At the DFT-PBEsol level, the Co-Ag-Ni-Al compound Co₄AgNiAl₂ in Cmmm shows a formation energy from the elements of -0.08 eV per atom. According to hybrid DFT (HSE06), KTO (KTaO₃) in Cmmm has a theoretical Eg (direct) of 4.246 eV, a Hill shear modulus of 68.79 GPa, a Young's modulus (Voigt–Reuss–Hill average) of 179.0 GPa, a total-energy difference E − E_Pm3̄m of 31.44 meV per atom, a Hill-averaged Poisson ratio of 0.301 and a longitudinal wave velocity of the polycrystalline aggregate of 6.029 km/s. In the lab, KTaO3 (Pm-3m) shows a smallest direct gap of 4.35 eV (single crystal, spectroscopic ellipsometry), a shear modulus of 124 GPa, a Young's modulus of 316 GPa and a Poisson's ratio of 0.27. According to OFR2, the hafnium niobium tungsten nitride HfNb₅WN₇ in I4mm (remark: doubtful: it includes the strain energy of another functional's geometry) has a formation energy from the elements of -1.19 eV per atom. According to DFT-PBEsol, CoFe7B4 in Amm2 (at 9 GPa) has a total magnetic moment per atom of 0.94 μB per atom.